First-principles data

Cu2InGaSe4 [I-4], (101) surface, ending in Se over Ga, from the bulk band edges | r²SCAN | IP: 5.16 eV
MgGaMoO₄ [Imma], (001) slab, terminated by Ga over Mo₂O₄, from the bulk band edges | r²SCAN+U | IP: 5.48 eV
GeSiS3 [P21/c], (010) surface, ending in S over Ge, from the bulk band edges | HSE06 | IP: 6.67 eV
LaMoO4 [Cmcm], (100) surface, ending in LaMoO4 over LaMoO4, from the bulk band edges | HSE06 | IP: 4.95 eV
chalcopyrite CaGeN₂, (110) slab, terminated by N over CaGe, from the bulk band edges | HSE06 | IP: 4.96 eV
tetragonal rutile SnO₂, (101) slab, terminated by O over Sn, from the bulk band edges | r²SCAN | IP: 7.76 eV [measured: SnO2 (rutile, P42/mnm): ionisation energy = 8.5 eV]
double perovskite Sr₂InTaO₆, (001) slab, terminated by O over 2 Sr, from the bulk band edges | r²SCAN | IP: 4.54 eV
Hg₂(H₄TeO₆)(H₆TeO₆)·2H₂O [P-1], (10-1) slab, terminated by H over O (out of HO₃), half a plane of H and H, from the bulk band edges | r²SCAN+rVV10 | IP: 6.39 eV